Lu7Te (Cmcm): calculated and measured properties

Volume
- expt.: 28.38 Å³/atom (diffraction)
- calculated, r²SCAN: 28.1 Å³/atom
- calculated, r2SCAN+rVV10: 27.62 Å³/atom